Calculated properties

Hf2SnSe6 (C2/m)
functional: DFT (LDA)
remark: doubtful: it includes the strain energy of another functional's geometry
heat of formation: -1.0 eV/atom

HgN3 (P21/c)
functional: optB88-vdW
me*: 1.90 m_0

La4Y3AlO12 (P-1)
functional: PET-OMAD-S (machine-learned potential)
volume: 14 Å^3/atom

Mg3S2Se (Cm)
functional: DFT-PBEsol
energy relative to the ordered Cc structure: 2.533 meV atom⁻¹

orthorhombic CoMnV6 (#65), pressurized to 2.5 GPa
functional: DFT-HSE06
volume: 12 Å^3/atom

HfZr3CN2 (Imm2)
functional: DFT-r2SCAN
heat of formation: -1.5 eV/atom

orthorhombic FeTi4Zr2As2 (#38)
functional: DFT-HSE06
N(E) within ~0.2 eV of EF: 0.633 states/eV per atom

tetragonal Al4GeSb2Se (#121)
functional: TPSS
remark: doubtful: it includes the strain energy of another functional's geometry
heat of formation: -0.2 eV/atom

triclinic KPH (#1)
functional: DFT-r2SCAN
ΘD (elastic): 205.2 K

HfMn2Zn3 (P4/mmm), on the lattice of HfTi2Zn3
functional: HSEsol
calculated band gap: 0.0 eV

triclinic C14H12N2S4 (#2), pressurized to 4 GPa
functional: HSE06+D3(BJ)
calculated lowest direct bandgap: 1.685 eV

monoclinic GePtS3Se (#6), at the lattice parameters of ZrPtS3Se
functional: DFT-HSE06
calculated lowest direct bandgap: 1.692 eV

monoclinic Re2Y2CSi2 (#12), pressurized to 3 GPa
functional: DFT-PBEsol
N(E) within ~0.2 eV of EF: 0.533 states/eV per atom

orthorhombic SnRhCuSe4 (#74)
functional: PBE0
calculated lowest direct bandgap: 1.593 eV

CaScZn2Ge2 (P-3m1)
functional: DFT-r2SCAN
D_calc: 5.068 g/cc
⟨dNN⟩: 2.627 angstrom
cell parameter a: 4.178 angstrom
lattice constant c: 7.826 angstrom
mean Zn-site bond distance (CN = 3): 2.428 angstrom

tetragonal Hf2ScRbO6 (#123)
functional: MACE-MPA-0 (machine-learned potential)
lowest zone-centre optic mode frequency (negative when imaginary): -168.8 cm-1

cubic RuMo15 (#221), at the lattice parameters of Ta15Ru
functional: PBEsol+DMFT
calculated band gap: 0.0 eV

LiAgB2S4 (I-4)
functional: DFT-HSE06
volume: 15 Å^3/atom

rhombohedral perovskite NbKO3, -4.5% biaxial strain parallel to (11-20)
functional: DFT-PBEsol
me*: 0.43 m_0

Sc3As2Se (C2/c)
functional: v2-sregTM
N(E) within ~0.4 eV of EF: 0.343 states/eV per atom

rhombohedral AgYO2 (#166)
functional: rSCAN
me*: 0.62 m_0

monoclinic ordered Zr0.25Ti0.75Se3 (#8), uniaxially strained by -1% along [100]
functional: HSE06+D3
first-shell Zr bond distance (max.): 2.856 angstrom
mean transverse strain ε_trans: 0.099 %

MnC18N5H16O4 (P-1), +1.5% uniaxial strain along [001]
functional: rVV10
remark: doubtful: the cell isn't fully relaxed
volume: 10 Å^3/atom
expt.: unstrained MnC18N5H16O4 (P-1): volume = 9.96 Å³/atom (296 K, diffraction)

Hf6NO (P-3)
functional: DFT-HSE06
N(E) within ~0.4 eV of EF: 0.350 states/eV per atom

rhombohedral Zn3N2 (#167)
functional: PET-OMat-S (machine-learned potential)
volume: 12 Å^3/atom

cubic PdCu2Cr (#225)
functional: DFT-PBEsol
remark: not the ground state; without LO-TO splitting
ω_max(Γ): 235 cm-1

CsErS2 (R-3m)
functional: DFT-HSE06
maximum local spin moment: 2.964 Bohr magnetons

tetragonal Ni2CeP2 (#139)
functional: DFT-PBEsol
heat of formation: -1.1 eV/atom

Be2BO3H (R-3c), +3% biaxial strain in the (0001) plane
functional: DFT-r2SCAN
hole effective mass (harmonic mean over directions): 1.537 m_0
mean in-plane stress σ∥ (positive = tensile): 11.48 GPa

pyrochlore Sn2Bi2O7 (#227), uniaxially strained by +2% along [110]
functional: DFT-PBEsol
volume: 14 Å^3/atom

hexagonal Zn6La2Ca (#191), uniaxially strained by -0.75% along [0001]
functional: DFT-r2SCAN
cell parameter a: 7.853 angstrom
lattice constant c: 3.770 angstrom
D_calc: 5.857 g/cc
⟨dNN⟩: 2.793 angstrom
distance from calcium to the closest atom in its first coordination shell: 3.193 angstrom
first-shell Ca bond distance (max.): 3.193 angstrom

K2VFCl4 (P4/mmm)
functional: OFR2
remark: doubtful: it includes the strain energy of another functional's geometry
heat of formation: -2.1 eV/atom